Computed values

titanium monoboride [Pnma, no. 62] (-1.6% (001) biaxial strain) was studied in PBEsol, where its a-axis length equals 5.964 angstrom, its b equals 2.986 angstrom, its unit-cell edge length c equals 4.559 angstrom, its mass per unit volume equals 4.801 g cm⁻³, its average nearest-neighbour interatomic distance equals 2.041 angstrom and its minimum first-shell coordination distance d_min of Ti equals 2.302 angstrom. When TiB (Pnma) is measured, a = 6.12, b = 3.06, c = 4.56 Å (diffraction, on the paper's own axes). When unstrained TiB (orthorhombic, Pnma) is measured, the density is 4.56 g/cm³ (theoretical density).
Within PBE, w-boron nitride [P63mc, no. 186] (+2.4% (0001) biaxial strain) is found to have an a-axis length of 2.614 angstrom, a unit-cell edge length c of 4.211 angstrom, a mass per unit volume of 3.307 g cm⁻³, an average nearest-neighbour interatomic distance of 1.578 angstrom, a minimum first-shell coordination distance d_min of N of 1.578 angstrom and a longest center-to-vertex distance in the N coordination polyhedron of 1.599 angstrom. When unstrained BN (wurtzite, P63mc) is measured, a = 2.55, c = 4.213 Å (after annealing) and the density is 3.48 g/cm³ (300 K).